cubic Laves phase Pd2Sr in Fd-3m, no. 227 / WC / density of states within about 0.4 eV of the Fermi level 0.465 states/eV per atom
copper iodide, nanosheet, double layer, interlayer rotation 180°, I–I eclipsed across the interface / HSE03 / computed smallest direct gap 2.876 eV
GaInSe2, nanosheet / PBE0@PBE (remark: doubtful) / electron affinity 3.82 eV
zirconium ditelluride, nanosheet, bilayer, parallel stacking, Te over Te / GGA-PBE / density of states within about 0.2 eV of the Fermi level 0.316 states/eV per atom
Sn4TeSeS6 in C2, no. 5, 1:1 superlattice / GGA-PBEsol / formation energy -0.27 eV per atom
La2Br3Cl3 in P-6, no. 174, 3:3 superlattice / r²SCAN / formation energy -2.61 eV per atom
Ni2Pt2Fe3Mn in Amm2, no. 38 / GGA-PBEsol / volume 12.4 Å³ per atom
GaIn3TeSeS2 in P3m1, no. 156, 3:3 superlattice / PBE+D3(BJ) / formation energy -0.49 eV per atom
Nb2Ta2Si3Ge in Pm, no. 6 / GGA-PBEsol / mean distance from Nb to its 12 nearest neighbours 2.851 Å
MoSTe, nanosheet, parallel bilayer, Te-on-Mo stacking / r2SCAN+rVV10 (remark: doubtful) / work function 6.02 eV
SnTiHf2C2O2 in Pm, no. 6, 2:2 superlattice / GGA-PBEsol / volume 13.0 Å³ per atom
InGaS2, sheet, two layers, parallel, S over S / r2SCAN+D3(BJ) / lattice constant a 3.708 Å / mean distance to the nearest neighbour 2.428 Å / height between the outermost atoms 13.56 Å / spacing of the two layers' centres 8.655 Å
WMoS2Se2 in P-6m2, no. 187, 1:1 superlattice / vdW-DF-cx / electron effective mass 0.63 electron masses
TiNbRe2 in C2/m / r²SCAN / volume 15.6 Å³ per atom
AlPt2LaSi in P4/nmm, no. 129 / MACE-MPA-0 (machine-learned potential) / shear modulus (Hill average) 26.86 GPa / Young's modulus (Hill average) 74.29 GPa / elastic constant C11 161.2 GPa / elastic constant C12 61.43 GPa / elastic constant C13 87.22 GPa / elastic constant C33 159.5 GPa
MnFeS2O8 in C2/m, 1 + 1 superlattice / MACE-MPA-0 (machine-learned potential) / volume 12.8 Å³ per atom
titanium diselenide, nanosheet, bilayer, parallel stacking, Se over Se / PBE+D3(BJ) / density of states within about 0.2 eV of the Fermi level 0.290 states/eV per atom / binding energy of the two layers 0.354 J/m²
YCl, sheet, two layers, turned 180°, Cl over Cl / vdW-DF2 / binding energy of the two layers 0.189 J/m²
scandium niobate in Cmmm, no. 65 / SevenNet-0 (machine-learned potential) / formation energy -3.00 eV per atom
molybdenum ditelluride, nanosheet, double layer, interlayer rotation 180°, Te–Te eclipsed across the interface / r2SCAN+rVV10 / ionization energy 5.08 eV
HgZnSeTe in Pmm2 / mBJ / computed band gap 0.85 eV
Ga2SeS, nanosheet / HSEsol (remark: doubtful) / electron affinity 3.45 eV
Ta2WNbS3Te3Se2 in P3m1, no. 156, 2:2 superlattice / rVV10 / density of states within about 0.4 eV of the Fermi level 0.637 states/eV per atom
tungsten disulphide in P6_3/mmc, no. 194 / rev-vdW-DF2 / computed band gap 0.99 eV; vs measured: band gap 1.49 eV (scanning tunnelling spectroscopy)